A freestanding sheet of Ge1 S2 was studied in DFT (LDA), where its IP equals 5.36 eV.

PtPdSi2 (Pmn21) was studied in DFT (r2SCAN) (remark: doubtful: it includes the strain energy of another functional's geometry), where its enthalpy of formation equals -0.61 eV/atom.

cubic Cu1 In2 O4 (Fd-3m) was studied in HSEsol, where its maximum spin magnetic moment on a single atom equals 0.808 μ_B.

Within DFT-PBE, tetragonal Br1 Li1 (I4/mmm) (+2% biaxial strain in the (001) plane) is found to have a calculated widest gap in the density of states around EF of 4.782 eV and a calculated highest occupied to lowest unoccupied eigenvalue gap of 4.782 eV. Experiment gives unstrained Br1 Li1 (NaCl structure, Fm-3m) a band gap of 7.6 eV.

A slab model of the (10-10) surface of Au1 Ga1 Zn1 (around 12 Å in thickness, indices relative to the ordered structure's axes, outermost Au exchanged for Ag) was studied in DFT-PBEsol, where its density of states within about 0.2 eV of the Fermi energy equals 0.342 states/eV per atom.

MgPd6Au (P4/mmm) was studied in DFT-PBEsol, where its a-axis length equals 3.916 Å and its lattice constant c equals 7.821 Å.

tetragonal Co1 Fe1 Ni1(100) (I4mm) (film 4.9 angstroms in thickness) was studied in DFT (r2SCAN), where its net spin moment equals 1.84 μB/atom.

Within DFT (LDA), a freestanding sheet of Hf1 Se3 Sn2 Te3 (remark: doubtful: it includes the strain energy of another functional's geometry) is found to have an enthalpy of mixing from the two-dimensional end members HfSn2Se6 and HfSn2Te6 of the same structure type of -5.058 meV/atom.

A neutral Ga antisite on the In site (Ga_In) (site 1 of 3) in trigonal ordered In0.375Ga0.25Al0.375N (P3m1) (48-atom supercell) was studied in DFT-PBE, where its average outward displacement of the defect's nearest neighbors equals -0.160 Å and its maximum atomic displacement in the host lattice equals 0.182 Å.

Within PBE+D3(BJ), a sheet of skippenite (Bi2Se2Te) (R-3m) (2 layers) is found to have an IP of 5.48 eV.

A neutral native S interstitial (S_i) in trigonal Cd3 Hg3 S1 Se5 (P3m1) (relative to the pure elements, supercell of 36 atoms) was studied in DFT-PBEsol, where its E_f equals 1.18 eV.

Within hybrid DFT (HSE06), a neutral Sb-site vacancy (V_Sb) in a sheet of Bi1 Sb1 Se1 Te2 (20-atom supercell) (remark: doubtful) is found to have a total spin magnetic moment of the cell of 0.500 μ_B.

Within SevenNet-l3i5 (machine-learned potential), trigonal ordered AlP0.5As0.5(11-20) (P3m1) (film 7.9 angstroms in thickness) is found to have a surface energy per unit area of 0.73 J m-2.

beta-Si3N4 was studied in PBE+D3, where its calculated band-gap energy equals 4.26 eV. Experiment gives Si3N4 (amorphous) a band gap of 5.0 eV (stoichiometric).

The (11-20) surface of Mg2PCl (P-6m2) (11.2 Å film) was studied in DFT-PBE, where its calculated direct gap Eg,dir equals 1.651 eV.

A freestanding sheet of brucite-type H2CdO2 (2-layer-thick film) was studied in HSE06@PBE, where its E_vac − E_CBM equals 1.99 eV.

A neutral Ga antisite on the Al site (Ga_Al) in rhombohedral ordered InGa0.5Al0.5O3 (R3) (40-atom supercell) was studied in HSE06@PBE, where its calculated widest gap in the density of states around EF equals 3.431 eV and its calculated highest occupied to lowest unoccupied eigenvalue gap equals 3.431 eV.

Within DFT-PBE, rhombohedral N2 Si1 Zn1(11-20) (R3m) (film 9.3 angstroms in thickness) is found to have an IP of 5.40 eV.

Within MACE-MPA-0 (machine-learned potential), monoclinic Co1 Ir1 Ni2 Si4 Ti4 (Pm) is found to have a Hill-averaged shear modulus GH of 82.46 GPa, a VRH Young's modulus of 213.2 GPa, a maximum zone-centre phonon frequency ω_max of the modelled cell of 401.8 1/cm and an alloy formation enthalpy from the P21/m parent compounds Ti2IrNiSi2 and Ti2CoNiSi2 of 6.539 meV/atom.

Within DFT (r2SCAN), Ge substituting for Ga (site 2 of 5) in Ga5Al2As7 (Cm) (1 in 15) (remark: doubtful: it includes the strain energy of another functional's geometry) is found to have a substitutional energy of 1.63 eV.

Within PBE0@PBE, Sn3GeS8 (P2/m) is found to have a calculated band-gap energy of 2.57 eV.

Within DFT-PBEsol, cubic Fe (Fm-3m) is found to have an a-axis length of 3.404 Å. Experiment gives it a = 3.591 Å (γ, fcc, 295 K).

Within DFT (LDA), orthorhombic Pt1 Si2 Zr1(100) (Pmn2_1) (film 6.1 angstroms in thickness) is found to have a density of states within about 0.2 eV of the Fermi energy of 0.502 states/eV per atom.

Within DFT-PBEsol, a neutral B-site vacancy (V_B) (site 4 of 4) in rhombohedral B6 N5 P1 (R3) (relative to the pure elements, supercell of 48 atoms) is found to have an E_f of 5.21 eV.

Within DFT-PBE, a neutral Zr antisite on the Ni site (Zr_Ni) (next to 1 Hf, 4 Sn and 3 Zr) in rhombohedral ordered Hf0.5Zr0.5NiSn (R3m) (relative to the pure elements, supercell of 24 atoms) (remark: doubtful: it includes the strain energy of another functional's geometry) is found to have an E_f of 7.25 eV.

Within GFN1-xTB (tight binding), trigonal C1 Ge1 Si2 (P3m1) is found to have a density of states within about 0.4 eV of the Fermi energy of 0.068 states/eV per atom.

trigonal Ba3 O9 Sr1 Ta2 (P-3m1) was studied in DFT-PBEsol, where its V/N equals 15.4 Å3/atom. When Ba3 O9 Sr1 Ta2 (P63/mmc) is measured, the volume is 16.34 Å³/atom (diffraction).

Within PET-OMat-S (machine-learned potential), In2AlN3 (Cmc21) is found to have a Hill-averaged shear modulus GH of 69.36 GPa and a VRH Young's modulus of 178.3 GPa.

Within rigid-ion Morse (force field), the (100) surface of BaZrO3 (I4/mcm) (11.9 Å film) (remark: doubtful) is found to have a surface energy per unit area of 2.14 J m-2.

Within rev-vdW-DF2, MnHgSeTe (P3m1) (remark: not the ground state) is found to have a net spin moment of 1.23 μB/atom.

A neutral Hf-site vacancy (V_Hf) in trigonal Al1 C1 Hf1 Nb1 (P-3m1) (32-atom supercell) was studied in DFT (r2SCAN), where its density of states within about 0.4 eV of the Fermi energy equals 0.454 states/eV per atom.

Within DFT-PBEsol, a neutral Co antisite on the Ni site (Co_Ni) (site 2 of 2) in orthorhombic Co1 Ni4 Si10 (Immm) (30-atom supercell) is found to have a density of states within about 0.4 eV of the Fermi energy of 0.183 states/eV per atom.